Computed values

* Gd2Ge2O7 [C2/m]: GGA-PBEsol volume 14.4 Å³/atom [measured: Gd2Ge2O7 (P1): volume = 13.02 Å³/atom (diffraction)]
* FeIn12Os3 [Amm2]: GGA-PBEsol volume 21.7 Å³/atom
* NiSn [P63/mmc]: r²SCAN volume 17.0 Å³/atom [measured: volume = 18.18 Å³/atom (diffraction)]
* MgRh2Zn3 [P21/m]: SevenNet-0 (machine-learned potential) volume 14.7 Å³/atom
* Co3Ni2Pt3 [Immm]: GGA-PBEsol volume 12.3 Å³/atom
* Ba2F6Mg [P-3m1]: GGA-PBEsol volume 14.0 Å³/atom
* HfS8SnV2 [Pm]: rVV10 volume 20.6 Å³/atom
* Ba3S4SrTe4Zr2 [Amm2]: GGA-PBEsol volume 30.0 Å³/atom
* GaIn3N6Sc2 [C2/m]: GGA-PBEsol volume 11.6 Å³/atom
* cubic CaO3Si perovskite: AFQMC volume 9.1 Å³/atom [measured: CaO3Si (P-1): volume = 13.26 Å³/atom (diffraction)]
* Al2B4Fe3Mn [Cm]: SevenNet-l3i5 (machine-learned potential) volume 9.1 Å³/atom
* Cd4S3SnTe2 [R3m]: PET-OMat-S (machine-learned potential) volume 24.7 Å³/atom